Calculated properties

Compound & Space group & Theory & Remark & Result & expt. \\
\hline
neodymium scandium indium oxide Nd₂ScInO₆ & P31m & r2SCAN+rVV10 & 4f moments left out & net magnetic moment 0.00 μB per atom & - \\
alpha-NaVO₂ & - & r2SCAN+U & the magnetic order is undecided & largest atomic moment 1.52 μB; magnetisation 0.00 T & NaVO2 (C2/m): ordered moment 0.98 μB (powder, for V) \\
In₆Ga intermetallic & P2₁/c & DFT (r2SCAN) & - & mean ε2 of the transitions between bands from 800 to 2500 nm 101.5; mean absorption of a small sphere in water from 700 to 1350 nm 1.3 μm² per μm³; mean absorption of a small sphere in water from 400 to 700 nm 5.1 μm² per μm³ & - \\
mercury indium selenide (HgIn₂Se₄) & I-42m & r2SCAN+rVV10 & - & formation energy -0.58 eV per atom & - \\
In8TeS7 & R3m & r2SCAN+rVV10 with independent particles and HSE06's gap & - & spread of the onset of absorption between polarisations 0.92 eV; electronic permittivity by independent particles 6.81; limiting solar efficiency of a film 500 nm thick 25.0 %; absorption coefficient at 589 nm 1.80 per μm & - \\
Sc2B2C & R-3m & DFT (r2SCAN) & - & net magnetic moment 0.00 μB per atom & - \\
1T-germanium disulfide & - & optB86b-vdW & - & density 3.82 g/cm³; energy above competing phases 80 meV/atom & GeS2 (phase not stated): density 2.94 g/cm³ (287 K) \\
barium tantalum oxide Ba₃Ta₂O₇ & I4/mmm & r2SCAN, from the Fermi surface & - & mean plasma frequency 3.39 eV & - \\
CaGa₂Si₂As₂ & R-3m & hybrid DFT (HSE06) & - & calculated least direct gap 1.08 eV & - \\
Zr₂BS MAX phase & - & DFT (r2SCAN) & - & volume 16.5 Å³ per atom & - \\
Th2Pa2SnN4Te & P4/mmm & DFT (r2SCAN) & - & shear modulus 45 GPa; Young's modulus 117 GPa & - \\
Pt₂Ga₂Al intermetallic & P3m1 & DFT (r2SCAN) & - & calculated band gap 0.00 eV & - \\